formula; space group; case; experiment; method; remark; result
B35 iron germanide; -; under biaxial strain of +3% in the (10-10) plane, other dimensions fixed; unstrained FeGe (P6/mmm): ordered moment 1.7 μB (for Fe, roughly); DFT (PBEsol); -; "electronic DOS in a window of about ±0.2 eV centered on the Fermi energy 0.822 states/eV per atom; spin polarization around the Fermi energy -47.20 %; largest local magnetic moment (spin contribution) 1.585 Bohr magnetons; E_strained − E_unstrained 26.64 meV/atom; average in-plane stress (tensile positive) 9.699 GPa"
TaW2B6 (tantalum tungsten boride); R-3m; uniaxial [11-20] strain of -0.5%; -; DFT-LDA; -; electronic DOS in a window of about ±0.2 eV centered on the Fermi energy 0.305 states/eV per atom
Co2N (dicobalt nitride); Pnnm; sheared by +5.4% between the [010] and [100] axes; -; LAK; -; electronic DOS in a window of about ±0.2 eV centered on the Fermi energy 0.750 states/eV per atom
BaCa3Zn2; P4mm; on the lattice of BaSr3Zn2; -; PBEsol+SOC; doubtful; electronic DOS in a window of about ±0.2 eV centered on the Fermi energy 0.960 states/eV per atom
Ni4Zn3Al; I4/mmm; at 5 GPa; -; DFT (r2SCAN); -; electronic DOS in a window of about ±0.2 eV centered on the Fermi energy 0.331 states/eV per atom
La2AsTe; P4/mmm; on the lattice of La2AsSe; -; DFT (PBEsol); -; "electronic DOS in a window of about ±0.2 eV centered on the Fermi energy 0.376 states/eV per atom; average Fermi velocity 6.908 10⁵ m/s"
Co2Al2Si (cobalt aluminum silicide); P-3m1; uniaxial [0001] strain of +1%; -; r2SCAN+rVV10; -; "electronic DOS in a window of about ±0.2 eV centered on the Fermi energy 0.586 states/eV per atom; E_strained − E_unstrained 1.081 meV/atom; stress along the uniaxial loading direction (positive for tension) 2.789 GPa"
Pt2IrSi3 (platinum iridium silicide); P4/mmm; -; -; LAK; -; electronic DOS in a window of about ±0.2 eV centered on the Fermi energy 0.395 states/eV per atom
CdIr2Sn2 intermetallic; P-3m1; -; -; DFT (PBEsol); -; electronic DOS in a window of about ±0.2 eV centered on the Fermi energy 0.437 states/eV per atom
HfCo2Ag; P4/mmm; on the lattice of HfCo2Cu; -; rVV10; -; "electronic DOS in a window of about ±0.2 eV centered on the Fermi energy 0.734 states/eV per atom; average Fermi velocity 2.218 10⁵ m/s; spin polarization around the Fermi energy -78.59 %; largest local magnetic moment (spin contribution) 0.494 Bohr magnetons"
Y2MnCo2 intermetallic; Immm; -; -; DFT (r2SCAN); -; "electronic DOS in a window of about ±0.2 eV centered on the Fermi energy 0.781 states/eV per atom; spin polarization around the Fermi energy -14.97 %; largest local magnetic moment (spin contribution) 3.704 Bohr magnetons"
L12 Fe3Pt; Pm-3m; -; ordered moment 2.7 μB (for Fe); hybrid DFT (HSE06); doubtful: the run may have ended in a false, metastable or unconverged electronic or spin state; "electronic DOS in a window of about ±0.2 eV centered on the Fermi energy 0.731 states/eV per atom; spin polarization around the Fermi energy -78.13 %; largest local magnetic moment (spin contribution) 3.314 Bohr magnetons"
ThSi2-type yttrium disilicide; -; +1.5% equibiaxial strain in (001); -; rev-vdW-DF2; -; "electronic DOS in a window of about ±0.2 eV centered on the Fermi energy 0.433 states/eV per atom; E_strained − E_unstrained 1.814 meV/atom; average in-plane stress (tensile positive) 1.050 GPa"
Ta2Ti3Mn intermetallic; R-3m; -; -; AM05; -; electronic DOS in a window of about ±0.2 eV centered on the Fermi energy 0.846 states/eV per atom
Ba2Zn2Al intermetallic; Immm; at the lattice parameters of Sr2Zn2Al; -; SCAN+rVV10; -; electronic DOS in a window of about ±0.2 eV centered on the Fermi energy 0.656 states/eV per atom
Pd2InSn; P4/mmm; -; -; hybrid DFT (HSE06); -; "electronic DOS in a window of about ±0.2 eV centered on the Fermi energy 0.244 states/eV per atom; Hill shear modulus 24.83 GPa; Hill-averaged Young's modulus 69.64 GPa; elastic constant C11 143.9 GPa; elastic constant C12 111.9 GPa; elastic constant C13 103.2 GPa"